* B20 RuSi: HSE03 calculated width of the largest electronic gap close to EF 0.801 eV, calculated highest occupied to lowest unoccupied eigenvalue gap 0.801 eV; vs measured: band gap 0.31 eV (activated resistivity)